Benchmark for K2H7P3O9 (P-1)

Volume: calculated: r2SCAN 12.5 Å³/atom | expt.: 12.63 Å³/atom (diffraction)
Density: calculated: r2SCAN 2.04 g/cm³ | expt.: 2 g/cm³ (triclinic, single crystal)